Computed values

crystal	space group	case	functional	remark	result	experimental value
rhombohedral Cr2 O3	R-3c, No. 167	under uniaxial strain of +0.75% in the [11-20] direction	PBEsol	-	volume 9.3 Å^3/atom	unstrained Cr2 O3 (R-3c): volume 9.65 Å³/atom (diffraction)
monoclinic Mo1 Te4 V1	P2/m, No. 10	-	rVV10	doubtful	D_calc 6.872 g/cm³; average nearest-neighbor distance 2.735 Å; unit-cell parameter a 6.290 Å; b-axis lattice constant 3.622 Å; c lattice constant 6.971 Å; lattice angle β of the conventional cell 90.10 degrees	-
monoclinic Ge5 Se2 Sn1 Te4	Cm, No. 8	under uniaxial strain of -1% in the [001] direction	PBE	-	unit-cell parameter a 14.12 Å; b-axis lattice constant 4.179 Å; c lattice constant 11.97 Å; D_calc 5.871 g/cm³; average nearest-neighbor distance 2.772 Å; min. Sn–1NN distance 2.836 Å	-
monoclinic Au1 O7 Sb1 V2	C2, No. 5	under biaxial strain of +3% in the (001) plane, other dimensions fixed	LDA+U	doubtful	electron effective mass 2.12 m_e	-
monoclinic Ge3 Sb8 Si3	Pm, No. 6	-	TPSS	doubtful: it includes the strain energy of another functional's geometry	formation energy 0.32 eV/atom	-
monoclinic Mo4 S1 Se7	Cm, No. 8	+2.4% (100) biaxial strain	LDA	-	directional harmonic mean hole mass ⟨1/mh*⟩⁻¹ 0.723 m_e	-
orthorhombic PtSi	-	-	PBEsol	-	volume 14.9 Å^3/atom	volume 14.79 Å³/atom (diffraction)
monoclinic Au1 Bi2 Pd1 Sn6	C2, No. 5	-	PBEsol	-	mean distance between the palladium site and the 8 closest atoms 2.826 Å	-
defect chalcopyrite HgIn₂Se₄	-	-1.5% (001) biaxial strain	PBE	-	strain perpendicular to the (001) plane 1.543 %	-
rhombohedral Al1 Na1 S1 Se1	R3m, No. 160	-	PET-MAD-S 1.6 (machine-learned potential)	-	G_VRH 10.65 GPa; E_VRH 28.66 GPa; second-order elastic constant C11 59.21 GPa; second-order elastic constant C12 25.69 GPa; second-order elastic constant C13 14.56 GPa; second-order elastic constant C33 53.16 GPa	-
zinc-blende NaCl	-	-	PBE	-	highest zone-center phonon frequency of the computed cell 190.3 cm^-1; energy relative to the rock-salt phase 67.75 meV per atom	-
Bi5 Sb1 Se1 Te8	-	ultrathin sheet, +2% in-plane biaxial strain	PBEsol	-	computed lowest direct bandgap 0.874 eV	-